We ran r²SCAN+rVV10 on Co1 Mo3 P4 (Pmn2$_1$) and found that its magnetic moment is 0.00 Bohr magnetons per atom.

We ran PBEsol on TiMn2GaC2 (P63/mmc) and found that its volume is 10.5 Å^3/atom.

We ran r²SCAN on Au4 Cu2 La1 (Pnma) and found that its heat of formation is -0.46 eV/atom.

When Bi1 Nb1 O4 (Cc) is calculated with HSE06, the calculated E$_g$ (direct) is 4.62 eV and the calculated energy gap including spin-orbit interaction is 3.93 eV. As measured, Bi1 Nb1 O4 (phase not stated) has a band gap of 2.6 eV. As measured, Bi1 Nb1 O4 (P-1) has an optical gap of 3.36 eV (at an unstated temperature, by diffuse reflectance, on a polycrystal).

When C2 Cr5 Se1 (P$\bar{1}$) is calculated with r²SCAN, the magnetic moment is 0.00 Bohr magnetons per atom.

We ran r²SCAN on LuMn2Ge2 (I4/mmm) and found that its heat of formation is -0.50 eV/atom.

We ran r²SCAN on In2NbO3 (P1) and found that its volume is 16.5 Å^3/atom.

We ran r²SCAN on Fe2 Ga1 O6 Rb3 (P2$_1$) and found that its ρ is 4.46 g/cm3, its E$_{hull}$ (compound itself excluded from the hull) is 7 meV atom⁻¹ and its E$_{coh}$ is 4.48 eV/atom.

We ran r²SCAN+U on Na1 O2 V1 (R$\bar{3}$m) and found that its shear modulus G is 83 GPa and its E is 205 GPa.

We ran r²SCAN+rVV10 on Cu5 S4 Se1 (R$\bar{3}$m) and found that its heat of formation is -0.26 eV/atom.

When AlHfVO6 (P312) is calculated with r²SCAN, the volume is 10.1 Å^3/atom.

When Zn3NiTe5 (P21) is calculated with r²SCAN+rVV10, the volume is 26.4 Å^3/atom.

We ran r²SCAN on the (01$\bar{1}$2) surface of As2 Mn1 Zr1 (P$\bar{3}$m1) and found that its work function is 4.81 eV.

When Mn3 Mo2 W2 (P6/mmm) is calculated with r²SCAN, the shear modulus G is 120 GPa and the E is 299 GPa.

When Sc3MgH6 (R-3m) is calculated with r²SCAN, the ρ is 2.62 g/cm3, the E$_{hull}$ (compound itself excluded from the hull) is 52 meV atom⁻¹, the E$_{coh}$ is 3.40 eV/atom and the N(E$_F$) is 0.21 per eV per atom.

We ran r²SCAN+U+rVV10 on MoF4 (R-3) and found that its site magnetic moment (max.) is 0.97 μ_B, its μ$_{0M}$ is 0.00 T and its FM stabilisation energy against the most favourable competing order is -36 meV per magnetic atom.